At the PBEsol level, the cesium rubidium vanadium nitride CsRbV2N4 [F-43m] shows a calculated energy band gap of 0.6 eV. According to r²SCAN, a neutral Al-site vacancy in strontium ruthenium aluminum oxide Sr2RuAlO6 [Fm-3m] (cell size N_atoms = 40) (remark: not the ground state; doubtful) has a mean outward NN displacement Δr around the defect of 0.107 Å and a largest atomic shift in the host crystal of 0.107 Å. At the HSE06 level, As2CoRhS2 [P21] shows a formation energy from the elements of -0.7 eV per atom. At the HSE06 level, the (10-10) surface plane of scandium iron indium germanide Sc3FeIn3Ge2 [P-62m] (film thickness 6.1 Å) shows a DOS within ~0.2 eV of EF of 0.239 states/eV per atom, a spin polarisation in the vicinity of the Fermi level of -13.89 % and a maximum site-projected spin moment of 2.796 μB. At the LDA level, the magnesium bismuth telluride MgBi2Te4 [R-3m] shows a calculated energy band gap of 0.6 eV. According to MS1, famatinite Cu3S4Sb [I-42m] has a DOS within ~0.4 eV of EF of 0.233 states/eV per atom. At the N12 level, H2INa [P21/m] shows a me* of 0.51 m₀. At the HSE06 level, the Co-Ni-Cu compound CoNi3Cu2 [Pmn21] shows a net spin moment of 0.7 μ_B/atom. According to LDA, the (10-10) surface plane of strontium telluride [P63/mmc] (film thickness 4.0 Å) has an E_vac − E_CBM of 3.1 eV. In the lab, SrTe (Fm-3m) shows an electron affinity of 2.4 eV (temperature dependence of conductivity and thermionic emission). According to PBEsol, the sodium lithium lanthanum phosphide NaLi2LaP2 [P-3m1] has a bulk modulus K of 53 GPa. According to TASK, a neutral Mo-on-Ta antisite (site 2 of 3) in MoS7SeTa3 [R3m] (cell size N_atoms = 36) has a DOS within ~0.4 eV of EF of 0.445 states/eV per atom. According to r²SCAN, an Ag substitutional on Fe in L10 FeNi (on 1 of 16 sublattice sites) has a length of lattice vector a of 2.531 Å, a unit-cell edge length c of 3.540 Å, an average of the 12 shortest interatomic distances from the doping site of 2.573 Å and a volume change per atom of 1.562 %. According to optPBE-vdW, AsCoP [P21/c] (remark: doubtful: it includes the strain energy of another functional's geometry) has a formation energy from the elements of -0.4 eV per atom. According to r²SCAN, a neutral Ga-on-In antisite (site 1 of 3) in indium gallium nitride In5GaN6 [R3] (cell size N_atoms = 24) has a mean outward NN displacement Δr around the defect of -0.156 Å and a largest atomic shift in the host crystal of 0.167 Å. At the WC level, a neutral P vacancy (next to 4 Al) in GaAl2P3 [P63mc] (36-atom cell, from the pure elements) (remark: doubtful: it includes the strain energy of another functional's geometry) shows a formation energy of 4.0 eV. At the HSE06 level, a Lu substitutional on Sn in stannite copper cadmium tin sulfide [I-42m] (on 1 of 4 sublattice sites) (remark: doubtful) shows a calculated maximum bandgap in the neighbourhood of the Fermi energy of 1.238 eV. In the lab, undoped Cu2CdSnS4 (tetragonal, I-42m) shows a band gap of 1.4 eV.